{"formula": "β1-trinickel silicide", "expt.": "a = 3.5 Å (L1_2)", "xc": "DFT (PBE)", "lattice constant a [Å]": 3.505}
{"formula": "SnGe", "sg": "Fmmm", "case": "Zn substituting for Ge, under +3% of biaxial strain in the (001) plane, 6.25% Zn", "xc": "DFT (PBE)", "lattice constant a [Å]": 5.647, "lattice constant b [Å]": 6.284, "lattice constant c [Å]": 11.08, "mean distance from the doped site to its 5 nearest neighbours [Å]": 2.848, "change in volume per atom [%]": -0.277}
{"formula": "orthorhombic Fe2SiP", "sg": "Pmc2_1, no. 26", "xc": "DFT (PBEsol)", "lattice constant a [Å]": 2.829, "lattice constant b [Å]": 5.887, "lattice constant c [Å]": 5.285, "density [g/cm³]": 6.443, "mean distance to the nearest neighbour [Å]": 2.243, "shortest distance between two atoms [Å]": 2.229}
{"formula": "rhombohedral CsLaAsCl", "sg": "R3m, no. 160", "xc": "DFT (PBEsol)", "lattice constant a [Å]": 4.442, "lattice constant c [Å]": 24.36}
{"formula": "monoclinic In4Ga3P6As", "sg": "Cm, no. 8", "xc": "DFT (r2SCAN)", "lattice constant a [Å]": 17.72, "lattice constant b [Å]": 4.054, "lattice constant c [Å]": 9.944}
{"formula": "orthorhombic ordered TiSn0.5Ge0.5O4", "sg": "Immm, no. 71", "xc": "DFT (PBEsol)", "lattice constant a [Å]": 5.968, "lattice constant b [Å]": 6.504, "lattice constant c [Å]": 6.542, "density [g/cm³]": 5.429, "mean distance to the nearest neighbour [Å]": 1.927, "shortest distance between two atoms [Å]": 1.884}
{"formula": "ordered WSe1.75S0.25", "case": "Sb_{W} (next to 6 Se) in a sheet, 25% Sb doping", "xc": "DFT (PBEsol)", "lattice constant a [Å]": 6.875, "height between the outermost atoms [Å]": 3.322, "mean distance from the doped site to its 6 nearest neighbours [Å]": 2.692, "change in area per atom [%]": 11.51}
{"formula": "orthorhombic AlAs (aluminum arsenide)", "sg": "Imm2, no. 44", "case": "at a (110) biaxial strain of -1.5%", "xc": "DFT (PBEsol)", "lattice constant a [Å]": 3.957, "lattice constant b [Å]": 4.059, "lattice constant c [Å]": 5.596}
{"formula": "CoNiCu2Al6", "sg": "P3m1", "case": "Au substituting for Cu (next to 8 Al and 3 Co), 1 in 6", "xc": "DFT (PBEsol)", "lattice constant a [Å]": 4.061, "lattice constant c [Å]": 9.872, "mean distance from the doped site to its 11 nearest neighbours [Å]": 2.655, "change in volume per atom [%]": 1.573}
{"formula": "orthorhombic ScNbB2 (scandium niobium boride)", "sg": "Pmc2_1, no. 26", "xc": "DFT (PBE)", "lattice constant a [Å]": 3.149, "lattice constant b [Å]": 4.866, "lattice constant c [Å]": 6.376}
{"formula": "rhombohedral ordered Hg0.2Zn0.8Se0.6Te0.4", "sg": "R3m, no. 160", "xc": "DFT (PBEsol)", "remark": "doubtful: the k-mesh, or the interpolation on it, may be too coarse", "lattice constant a [Å]": 4.213, "lattice constant c [Å]": 50.82, "density [g/cm³]": 6.085, "mean distance to the nearest neighbour [Å]": 2.506, "mean distance from Se to its 4 nearest neighbours [Å]": 2.502}
{"formula": "wurtzite aluminium phosphide", "case": "Zn_{Al}, substitution level 1/18", "xc": "DFT (r2SCAN)", "lattice constant a [Å]": 3.860, "lattice constant c [Å]": 6.344, "mean distance from the doped site to its 4 nearest neighbours [Å]": 2.370, "change in volume per atom [%]": -0.141}
{"formula": "monoclinic ordered Ga0.5Al0.5P", "sg": "Pm, no. 6", "case": "Zn_{Al} (site 3 of 4), 25% Zn doping", "xc": "DFT (PBEsol)", "lattice constant a [Å]": 7.615, "lattice constant b [Å]": 3.833, "lattice constant c [Å]": 11.04, "mean distance from the doped site to its 4 nearest neighbours [Å]": 2.349, "change in volume per atom [%]": -0.697}
{"formula": "monoclinic MgCuClBr3", "sg": "Cm, no. 8", "xc": "PBE+D3(BJ)", "lattice constant a [Å]": 13.56, "lattice constant b [Å]": 3.609, "lattice constant c [Å]": 6.607, "density [g/cm³]": 4.160, "mean distance to the nearest neighbour [Å]": 2.495, "β of the conventional cell [°]": 116.3}
{"formula": "tetragonal CaFe2PAs", "sg": "I4mm, no. 107", "xc": "DFT (PBEsol)", "lattice constant a [Å]": 3.856, "lattice constant c [Å]": 9.977}
{"formula": "Pb2SSe", "sg": "P4/mmm", "case": "I substituting for Se, 25% I", "xc": "DFT (PBEsol)", "lattice constant a [Å]": 4.310, "lattice constant c [Å]": 6.124, "mean distance from the doped site to its 6 nearest neighbours [Å]": 3.184, "change in volume per atom [%]": 4.972}
{"formula": "rhombohedral ordered Ga0.5Al0.5BiO3", "sg": "R3, no. 146", "xc": "DFT (PBEsol)", "lattice constant a [Å]": 5.438, "lattice constant c [Å]": 13.44, "density [g/cm³]": 8.836, "mean distance to the nearest neighbour [Å]": 1.996, "mean distance from Bi to its 6 nearest neighbours [Å]": 2.399, "mean distance from Ga to its 6 nearest neighbours [Å]": 1.997}
{"formula": "Si2N2O", "sg": "Cmc21", "expt.": "a = 8.891, b = 5.478, c = 4.83 Å (diffraction, on the paper's own axes), density = 2.81 g/cm³ (orthorhombic, theoretical (full) density)", "xc": "DFT (PBEsol)", "lattice constant a [Å]": 8.931, "lattice constant b [Å]": 5.521, "lattice constant c [Å]": 4.868, "density [g/cm³]": 2.773, "mean distance to the nearest neighbour [Å]": 1.671, "shortest distance between two atoms [Å]": 1.633}
{"formula": "hexagonal BN (boron nitride)", "sg": "P-6m2, no. 187", "case": "C_{N} (site 2 of 2), 7.14% C doping", "xc": "rev-vdW-DF2", "lattice constant a [Å]": 2.525, "lattice constant c [Å]": 6.456, "mean distance from the doped site to its 3 nearest neighbours [Å]": 1.511, "change in volume per atom [%]": 0.834}
{"formula": "monoclinic TaWS4 (tantalum tungsten sulfide)", "sg": "Cm, no. 8", "xc": "PBE+D3(BJ)", "lattice constant a [Å]": 11.98, "lattice constant b [Å]": 3.233, "lattice constant c [Å]": 5.615, "density [g/cm³]": 7.623, "mean distance to the nearest neighbour [Å]": 2.422, "β of the conventional cell [°]": 99.03}
{"formula": "orthorhombic ordered Sn0.5Si0.5O2", "sg": "Cmmm, no. 65", "xc": "DFT (PBEsol)", "lattice constant a [Å]": 6.278, "lattice constant b [Å]": 6.436, "lattice constant c [Å]": 2.956, "density [g/cm³]": 5.860, "mean distance to the nearest neighbour [Å]": 1.844, "shortest distance between two atoms [Å]": 1.770}
{"formula": "Mo6SnS8 Chevrel phase", "expt.": "a = 9.164, c = 11.38 Å (diffraction)", "xc": "DFT (PBE)", "lattice constant a [Å]": 9.263, "lattice constant c [Å]": 11.45}
{"formula": "MgS", "sg": "P63mc", "case": "Br substituting for S (site 4 of 4), 1 in 24", "xc": "DFT (PBEsol)", "lattice constant a [Å]": 4.021, "lattice constant c [Å]": 26.22, "mean distance from the doped site to its 4 nearest neighbours [Å]": 2.733, "change in volume per atom [%]": 1.668}
{"formula": "HgZnSSe", "sg": "P3m1", "case": "Al substituting for Zn, 1 in 9", "xc": "DFT (PBEsol)", "lattice constant a [Å]": 4.042, "lattice constant c [Å]": 6.805, "mean distance from the doped site to its 4 nearest neighbours [Å]": 2.367, "change in volume per atom [%]": 1.215}
{"formula": "hexagonal-diamond Ge", "sg": "P63/mmc", "case": "under -2% of biaxial strain in the (0001) plane", "expt.": "Ge (P63/mmc): a = 3.986, c = 6.577 Å (nanostructure, synchrotron X-ray diffraction)", "xc": "DFT (PBE)", "lattice constant a [Å]": 3.983, "lattice constant c [Å]": 6.739}
{"formula": "tetragonal Pd5CdSe (palladium cadmium selenide)", "sg": "P4/mmm, no. 123", "expt.": "a = 4.006, c = 7.005 Å (powder XRD)", "xc": "DFT (r2SCAN)", "lattice constant a [Å]": 4.033, "lattice constant c [Å]": 7.087}
{"formula": "FeB4", "sg": "Pnnm", "expt.": "a = 4.579, b = 5.298, c = 2.999 Å (orthorhombic Pnnm, single crystal X-ray diffraction, on the paper's own axes)", "xc": "DFT (PBEsol)", "lattice constant a [Å]": 4.480, "lattice constant b [Å]": 5.274, "lattice constant c [Å]": 2.991, "density [g/cm³]": 4.655, "mean distance to the nearest neighbour [Å]": 1.760, "shortest distance between two atoms [Å]": 1.702}
{"formula": "orthorhombic HfZrC (hafnium zirconium carbide)", "sg": "Pmn2_1, no. 31", "case": "Na_{Hf}, substitution level 1/8", "xc": "DFT (r2SCAN)", "lattice constant a [Å]": 3.385, "lattice constant b [Å]": 5.470, "lattice constant c [Å]": 5.483, "mean distance from the doped site to its 3 nearest neighbours [Å]": 2.438, "change in volume per atom [%]": 0.816}
{"formula": "PbS (lead sulphide)", "case": "2D slab", "xc": "DFT (PBE)", "lattice constant a [Å]": 3.939, "mean distance to the nearest neighbour [Å]": 2.693, "height between the outermost atoms [Å]": 1.442, "mean distance from S to its 3 nearest neighbours [Å]": 2.693}
{"formula": "Ba3In2O6", "sg": "I4/mmm", "expt.": "a = 4.192, c = 21.689 Å (diffraction)", "xc": "DFT (PBEsol)", "lattice constant a [Å]": 4.188, "lattice constant c [Å]": 21.42}
{"formula": "trigonal platinum dibismuthide", "sg": "P31m, no. 157", "case": "In_{Bi} (site 1 of 3), substitution level 1/18", "xc": "DFT (PBE)", "lattice constant a [Å]": 6.681, "lattice constant c [Å]": 6.257, "mean distance from the doped site to its 3 nearest neighbours [Å]": 2.790, "change in volume per atom [%]": -0.775}
{"formula": "wurtzite ZnTe", "sg": "P63mc", "case": "Br substituting for Te, 1 in 18", "xc": "DFT (PBEsol)", "lattice constant a [Å]": 4.293, "lattice constant c [Å]": 6.998, "mean distance from the doped site to its 4 nearest neighbours [Å]": 2.719, "change in volume per atom [%]": 0.641}